titanite-type CaSi2O5 (C2/c) was studied in HSE06, where its calculated direct gap Eg^dir equals 7.27 eV.
Within r²SCAN+rVV10, CuYBaSe3 (Cmcm, no. 63) is found to have a net magnetic moment μ of 0.00 μB/atom.
Experiment gives La2O2Te (I4/mmm) a volume of 22.26 Å³/atom (diffraction). Within r2SCAN, La2O2Te (lanthanum oxytelluride) (I4/mmm, no. 139) is found to have a volume of 22.4 A^3/atom.
a ZrY5N6(131) slab (C2/m, no. 12) was studied in r2SCAN, where its surface formation energy equals 1.21 J/m^2.
MnCo2Ge (Fm-3m, no. 225) was studied in r2SCAN, where its calculated density equals 8.87 g/cm^3, its energy relative to the most stable decomposition products equals -44 meV atom⁻¹, its atomization energy per atom equals 4.41 eV atom⁻¹ and its density of states at the Fermi level equals 0.31 per eV per atom.
Within G0W0 from r²SCAN (with r²SCAN's spin-orbit coupling added), In3CdAsTe4 (P1, no. 1) is found to have a minimum vertical band gap from one-shot GW with spin-orbit coupling of 1.30 eV and a calculated minimum direct gap minus fundamental gap from G0W0 with spin-orbit coupling of 0.00 eV.
Ca2SnO4 (Pbam) was studied in r²SCANh, where its net magnetic moment μ equals 0.00 μB/atom.
Within r²SCAN+U, CeNaRb2F6 (Fm-3m, no. 225) (remark: the magnetic order is undecided) is found to have a net magnetic moment μ of 0.10 μB/atom.
Within HSE06 with spin-orbit coupling, HgCu2SiTe2Se2 (C2, no. 5) is found to have a calculated VBM–CBM gap of 0.73 eV.
Within the study of adsorption in HSE06 (starting from r²SCAN+rVV10's structures), the (001) surface of ZnIn2Te4 (I-4) is found to have a DFT-HSE06 adsorption energy of atomic oxygen of 2.00 eV, a DFT-HSE06 adsorption energy of atomic sulfur of 0.68 eV and a HSE06 adsorption energy difference ΔE_O* − ΔE_S* of 1.32 eV.
The O(i) defect in murdochite-type MnNi6O8 was studied in PBEsol, where its binding energy of a single interstitial O atom equals -1.52 eV, its volume change on inserting one O atom equals 9.6 Å³, its total magnetic moment of the cell with one extra O atom relative to the pristine cell equals 0.00 μ_B and its magnitude of the volume change on inserting one O atom equals 9.64 Å³.
Within r2SCAN, a Hf3LaN5(131) slab (Cmcm, no. 63) is found to have a surface formation energy of 1.48 J/m^2.
Within r²SCAN+rVV10, In3BiTe (P21/m) is found to have a volume of 31.9 A^3/atom.
Within a fit to the RPA's screening (on r²SCAN's bands), YVO4 (yttrium vanadate) (I41/amd, no. 141) is found to have an inverse screening radius of 1.39 Å⁻¹.
Within r2SCAN, TiNbSn (Cmcm) is found to have an enthalpy of formation of -0.32 eV atom⁻¹.
Within r2SCAN, a Zn2CdZr(101) slab (P4/mmm, no. 123) is found to have a surface formation energy of 1.50 J/m^2.
Within r²SCANh, V5Rb3O14 (P31m, no. 157) is found to have an enthalpy of formation of -2.55 eV atom⁻¹.
CuZn2GaTe4 (I-42m) was studied in HSE06, where its p-type Fermi surface complexity factor calculated with the HSE06 hybrid functional equals 1.5, its hole mass mh along the lowest-mass direction with the HSE06 hybrid functional equals 0.42 m_e, its largest principal hole effective mass (HSE06) equals 0.42 m_e, its HSE06 minimum direct VB1–VB2 splitting near the VBM equals 0.02 eV, its assured Nv*K* for holes (HSE06) equals 1.5 and its assured HSE06 hole DOS effective mass equals 0.55 m_e.
Within r²SCAN+rVV10, a GaCu2BSe4(110) slab (I-4, no. 82) is found to have a surface formation energy of 0.53 J/m^2.
CaCd15Zn8Se16S8 (P1) was studied in HSEsol, where its volume equals 24.9 A^3/atom.
Rh2As (Pnma) was studied in r2SCAN, where its enthalpy of formation equals -0.42 eV atom⁻¹.
The Va(Mg)⁰ defect in ZnMg4Se5 (R3m, no. 160) was studied in r2SCAN, where its total magnetic moment difference (cell with one vacancy minus perfect cell) equals 0.00 μ_B.
Within r2SCAN, PbPd4Sb3 (P-6m2, no. 187) is found to have a net magnetic moment μ of 0.00 μB/atom.
Within r2SCAN, Zn4Pt2Pr (P42/mnm, no. 136) is found to have a volume of 17.4 A^3/atom.
PdFe2MgO6 (R3, no. 146) (transition: Néel) was studied in HSE06 fit to orders, Monte Carlo, where its Néel temperature from HSE06 energy mapping equals 106 K.
Ag5SiO4 (Pnnm) was studied in HSEsol, where its enthalpy of formation equals -0.91 eV atom⁻¹.
Within r2SCAN, a Zr2GeN(21-30) slab (P63/mmc, no. 194) is found to have a surface formation energy of 1.59 J/m^2.
RuAl7Y24O48 (Cm, no. 8) was studied in r2SCAN, where its calculated density equals 5.05 g/cm^3, its energy relative to the most stable decomposition products equals 44 meV atom⁻¹ and its atomization energy per atom equals 6.97 eV atom⁻¹.
Within r²SCAN+rVV10, Cu2HgSiSe2S2 (C2) is found to have a volume of 20.5 A^3/atom.
Within r²SCAN+rVV10, without spin-orbit coupling, over all directions, GaCoLa2O6 (R-3, no. 148) is found to have a CBM effective mass of 1.14 m_e.
Within r2SCAN, Zr3TaC4 (Pm-3m) is found to have a net magnetic moment μ of 0.00 μB/atom.
Co2HoSi2 (I4/mmm, no. 139) was studied in r2SCAN, where its modulus of rigidity equals 110 GPa and its E equals 270 GPa.